{"formula": "vanadium disulfide", "sg": "I-42d", "xc": "DFT (LDA)", "theoretical bandgap [eV]": 0.00}
{"formula": "aluminum arsenide", "xc": "PBE+D3(BJ)", "average volume per atom [Å^3/atom]": 22.8, "measured": "volume = 22.67 Å³/atom (diffraction)"}
{"formula": "gallium(II) sulfide", "case": "two-dimensional crystal, two layers, turned 180°, S over a hollow", "xc": "r2SCAN+D3(BJ)", "theoretical minimum direct band gap [eV]": 2.777}
{"formula": "NiPd", "sg": "P-6m2", "case": "1 + 1 superlattice", "xc": "DFT-PBE", "crystal density [g/cm³]": 10.23, "average distance from each atom to its closest neighbor [angstrom]": 2.630, "cell parameter a [angstrom]": 2.703, "c-axis length [angstrom]": 4.235, "average nearest-neighbor distance around Ni (CN = 12) [angstrom]": 2.667, "average nearest-neighbor distance around Pd (CN = 12) [angstrom]": 2.667}